First-principles data

formula & symmetry & system & functional & remark & highest zone-center phonon frequency [cm-1] & experiment \\
\hline
orthorhombic C3Hf3N8 & Imm2, No. 44 & - & GGA-PBE & without LO-TO splitting & 1274 & - \\
trigonal Te & P3121 & -1.5% biaxial strain in the (10-10) plane & PET-MAD-S 1.6+D3(BJ) (machine-learned potential) & without LO-TO splitting & 138 & unstrained Te (crystalline tellurium, P3121): highest zone-centre phonon 142 cm⁻¹ (Raman scattering) \\
spinel titanium(IV) sulfide & - & +2.25% biaxial strain parallel to (001), zero out-of-plane strain & PET-OMAD-S+D3(BJ) (machine-learned potential) & without LO-TO splitting & 372 & - \\
tetragonal ordered Hf0.5Zr0.5N & P4/mmm, No. 123 & (001) plane strained biaxially by +2% & GGA-PBEsol & without LO-TO splitting & 526 & - \\
orthorhombic ScBSb2 & Pmma, No. 51 & - & DFT-LDA & without LO-TO splitting & 635 & - \\
rhombohedral lithium gallium sulfide (LiGaS2) & R3m, No. 160 & - & GGA-PBE & without LO-TO splitting & 420 & - \\
ferroelectric sodium nitrite & - & +3% [001]/[100] shear strain & GGA-PBEsol & without LO-TO splitting & 1343 & unstrained NaNO2 (ferroelectric, Imm2): highest zone-centre phonon 1320 cm⁻¹ (298 K, A1 internal mode nu1, only TO modes listed) \\
hexagonal Na6SbBi & P-6m2, No. 187 & - & DFT-LDA & doubtful; without LO-TO splitting & 219 & - \\
rock-salt vanadium monocarbide & - & (001) plane strained biaxially by -1.6% & GGA-PBEsol & without LO-TO splitting & 621 & - \\
hexagonal CuCoP & P-62m, No. 189 & - & SevenNet-l3i5 (machine-learned potential) & doubtful: it relaxed to a cell whose proportions differ from the given one's by over 8%; without LO-TO splitting & 405 & - \\
ZrMoS4 & P-6m2 & -2.4% biaxial strain in the (0001) plane, other dimensions held & GFN1-xTB (tight binding) & doubtful: it relaxed to a cell whose proportions differ from the given one's by over 8%; without LO-TO splitting & 383 & - \\
hexagonal ZrTi2 & P6/mmm, No. 191 & - & SevenNet-0 (machine-learned potential) & without LO-TO splitting & 135 & - \\
tetragonal ordered PbHf0.5Ti0.5O3 & P4mm, No. 99 & - & MACE-MPA-0 (machine-learned potential) & without LO-TO splitting & 776 & - \\
ZrTiSe2Te2 & - & sheet, +3% biaxial strain in its plane & r²SCAN & without LO-TO splitting & 258 & - \\
cubic cadmium(II) fluoride & - & (001) plane strained biaxially by -3.6% & PBEsol+D3(BJ) & without LO-TO splitting & 364 & unstrained CdF2 (Fm-3m): highest zone-centre phonon 315 cm⁻¹ (300 K, Raman scattering) \\
tetragonal ordered Mg0.5Zn0.5Te & P-4m2, No. 115 & - & GGA-PBE & without LO-TO splitting & 263 & - \\
tetragonal AlZrCN & P4/mmm, No. 123 & (001) plane strained biaxially by -1.5% & PET-OMAD-S (machine-learned potential) & without LO-TO splitting & 587 & - \\
monoclinic ordered Ga0.75Al0.25Sb0.5As0.5 & Cm, No. 8 & - & GGA-PBE & without LO-TO splitting & 339 & - \\
MoSe2 & - & sheet, +1% biaxial strain in its plane & GFN1-xTB (tight binding) & without LO-TO splitting & 298 & - \\
tetragonal Ba2PbSnSe6 & P4/mmm, No. 123 & - & SevenNet-l3i5 (machine-learned potential) & without LO-TO splitting & 212 & - \\
D03 TaW3 & - & - & GGA-PBE & without LO-TO splitting & 199 & - \\
tetragonal HgMg2SeTe2 & I-4m2, No. 119 & - & PBEsol+D3(BJ) & without LO-TO splitting & 282 & - \\
CuAu-ordered AlGaN2 & P-4m2 & -1% biaxial strain in the (001) plane & r2SCAN+D3(BJ) & without LO-TO splitting & 730 & - \\
trigonal ordered ZnS0.75Se0.25 & P3m1, No. 156 & - & GGA-PBEsol & without LO-TO splitting & 335 & - \\